Computed values

MACE-MPA-0 (machine-learned potential) gives GeSb2Se2Te2 (space group R-3m) (remark: without LO-TO splitting) a highest Γ-point phonon frequency of 155 cm⁻¹.
Experimentally, InN (F-43m) has a highest zone-centre phonon of 457 cm⁻¹ (film, Raman scattering). PBEsol predicts that InN (remark: without LO-TO splitting) has a highest Γ-point phonon frequency of 560 cm⁻¹.
MACE-MPA-0 (machine-learned potential) predicts that CsTlNb2O7 (space group P4/mmm) (remark: without LO-TO splitting) has a highest Γ-point phonon frequency of 869 cm⁻¹.
PBEsol gives Sr2AlNbO6 (space group P4/mmm) (remark: without LO-TO splitting) a highest Γ-point phonon frequency of 765 cm⁻¹.